First-principles data

* ordered Sb1.5P0.5As2Ga in Imm2, no. 44: LDA V/N 26.3 Å^3/atom
* W2MoS6 in Cm, +1.2% biaxial strain in the (001) plane: PET-OMat-S+D3(BJ) (machine-learned potential) V/N 17.9 Å^3/atom
* AgPd in P-6m2, no. 187: r2SCAN V/N 16.0 Å^3/atom
* ZnSnSb2 in I-42d, +0.75% biaxial strain in the (110) plane: HSE06 V/N 32.1 Å^3/atom
* Al2CoY in Cmcm, no. 63: PET-OMat-S (machine-learned potential) V/N 17.7 Å^3/atom
* Al3AsSb2 in P3m1, no. 156, (0001) plane strained biaxially by -0.8%: PET-MAD-S 1.6 (machine-learned potential) V/N 27.0 Å^3/atom
* BiCd2O6Sc in R3, no. 146: MACE-MPA-0 (machine-learned potential) V/N 13.5 Å^3/atom
* CdGeLi2Se2Te2 in Fmm2, no. 42, (010) plane strained biaxially by +1%: HSE06 V/N 28.1 Å^3/atom
* BaF6W in Fm-3m, no. 225, under uniaxial strain of +2% in the [001] direction: PBEsol V/N 23.5 Å^3/atom
* ordered In0.25Ga0.5Al0.25As in Amm2, no. 38: HSE06 V/N 24.2 Å^3/atom
* TiTa4Mo in C2/m, -1.5% uniaxial strain along [100]: PBEsol V/N 16.9 Å^3/atom
* ordered In0.25Al0.75Bi in P3m1, no. 156: PBEsol+SOC V/N 33.6 Å^3/atom
* α-H2Mg in P4_2/mnm, no. 136, at 1.5 gigapascals: LDA V/N 9.4 Å^3/atom; vs measured: H2Mg (P42/mnm) at ambient pressure: volume = 10.27 Å³/atom (diffraction)
* Nb4TeSe in Imma: LDA V/N 19.9 Å^3/atom
* 3R-NbSe2 in R3m: r²SCAN+D3(BJ) V/N 22.0 Å^3/atom; vs measured: volume = 21.62 Å³/atom (diffraction)
* CuPt-ordered Ga2PAs in R3m: WC V/N 21.8 Å^3/atom
* O6Ru2Sr in P-31m, no. 162: r2SCAN V/N 13.6 Å^3/atom
* F2NaSe2 in C2/m, no. 12: HSE06 V/N 19.4 Å^3/atom
* PbTe in P6_3/mmc, no. 194: r2SCAN V/N 35.4 Å^3/atom; vs measured: PbTe (Fm-3m): volume = 33.36 Å³/atom (120 K, diffraction)
* Ra2SrCaBr8 in C2/m: PET-MAD-S 1.6 (machine-learned potential) V/N 36.5 Å^3/atom
* Cs2AlCl5 in P4/mmm: PBEsol+D3(BJ) V/N 29.6 Å^3/atom
* Cu2PbSb2Sr in P-3m1, no. 164: HSE06 V/N 25.6 Å^3/atom
* Ca4BiS2I in I4/mmm: PBEsol V/N 27.8 Å^3/atom
* HfIn2Tl in I-4m2: HISS V/N 22.4 Å^3/atom